{"formula": "CdBa2S3", "sg": "Pnma, no. 62", "xc": "DD-RSH-CAM with spin-orbit coupling", "calculated band gap [eV]": 3.74}
{"formula": "ZnK2SiTe4", "sg": "I-42m, no. 121", "xc": "HSE", "calculated band gap [eV]": 1.70}
{"formula": "BiNa3O4", "sg": "P2/c, no. 13", "measured": "band gap 2.61 eV (monoclinic, powder)", "xc": "HSE", "calculated band gap [eV]": 2.59}
{"formula": "Li2B2Se5", "sg": "C2/c, no. 15", "case": "start: r²SCAN", "xc": "GW (G0W0 from r2SCAN)", "calculated band gap [eV]": 2.93}
{"formula": "In2Ga4O9", "sg": "P-3c1", "xc": "HSE", "calculated band gap [eV]": 3.71}
{"formula": "Co2HgS4", "sg": "Fd-3m, no. 227", "xc": "r2SCAN+rVV10", "calculated band gap [eV]": 0.69}
{"formula": "Rb2LiAlH6", "sg": "P-3m1", "xc": "HSE", "calculated band gap [eV]": 3.55}
{"formula": "AlAgGeTe4", "sg": "I-4, no. 82", "xc": "an optimally tuned hybrid with spin-orbit coupling", "calculated band gap [eV]": 1.13}
{"formula": "PdBaH3", "sg": "P63/mmc, no. 194", "xc": "r²SCAN", "calculated band gap [eV]": 0.00}
{"formula": "Zn3SeS2", "sg": "Cc", "xc": "G0W0 with spin-orbit coupling", "calculated band gap [eV]": 3.32}
{"formula": "Ba8P5H", "sg": "I-4", "xc": "HSE", "calculated band gap [eV]": 1.91}
{"formula": "CaIF", "sg": "P4/nmm, no. 129", "xc": "HSE", "calculated band gap [eV]": 5.27}
{"formula": "strontium fluorosilicate", "sg": "R-3m, no. 166", "xc": "r²SCAN", "calculated band gap [eV]": 8.69}
{"formula": "hafnium oxysulfide", "sg": "P213, no. 198", "xc": "r²SCAN", "calculated band gap [eV]": 3.29}
{"formula": "PtRb2Te2", "sg": "Immm, no. 71", "xc": "r2SCANh", "calculated band gap [eV]": 1.72}
{"formula": "AlGaMgS4", "sg": "I-4, no. 82", "xc": "HSE", "calculated band gap [eV]": 4.30}
{"formula": "NaClF4", "sg": "I4/mcm, no. 140", "xc": "r²SCAN", "calculated band gap [eV]": 3.79}
{"formula": "Be2MgSe3", "sg": "Cc, no. 9", "xc": "HSE", "calculated band gap [eV]": 3.56}
{"formula": "Bi5KS8", "sg": "C2/m, no. 12", "xc": "HSE", "calculated band gap [eV]": 1.47}
{"formula": "AlSiCN", "sg": "Pca21, no. 29", "xc": "r²SCAN", "calculated band gap [eV]": 3.74}
{"formula": "Y3NTe3", "sg": "P21/c, no. 14", "xc": "r2SCAN+rVV10", "calculated band gap [eV]": 1.44}
{"formula": "aluminum arsenite", "sg": "R-3, no. 148", "xc": "HSE", "calculated band gap [eV]": 5.24}
{"formula": "PtPdNb6", "sg": "Pm-3, no. 200", "xc": "r²SCAN", "calculated band gap [eV]": 0.00}
{"formula": "InAsSe", "sg": "Pnma, no. 62", "xc": "HSE", "calculated band gap [eV]": 1.33}
{"formula": "Ti4WBi2", "sg": "I4/mcm", "xc": "r²SCAN", "calculated band gap [eV]": 0.00}
{"formula": "RbCO2F", "sg": "P21/c, no. 14", "xc": "HSE", "calculated band gap [eV]": 7.24}
{"formula": "Sr3P4", "sg": "Fdd2, no. 43", "xc": "HSE", "calculated band gap [eV]": 1.49}
{"formula": "InFeLa3S7", "sg": "P63, no. 173", "xc": "HSE", "calculated band gap [eV]": 2.65}
{"formula": "Ca2PH", "sg": "R-3m, no. 166", "xc": "HSE", "calculated band gap [eV]": 1.80}
{"formula": "Mn2BaF6", "sg": "P-31m, no. 162", "xc": "r2SCAN+U", "calculated band gap [eV]": 3.42}
{"formula": "Ho2O2Se", "sg": "I4/mmm, no. 139", "xc": "HSE", "remark": "4f levels left out", "calculated band gap [eV]": 2.94}
{"formula": "Föppl-structure lithium peroxide", "measured": "optical gap 3.0 eV (powder, 295 K, UV/Vis diffuse reflectance)", "xc": "HSE", "calculated band gap [eV]": 4.44}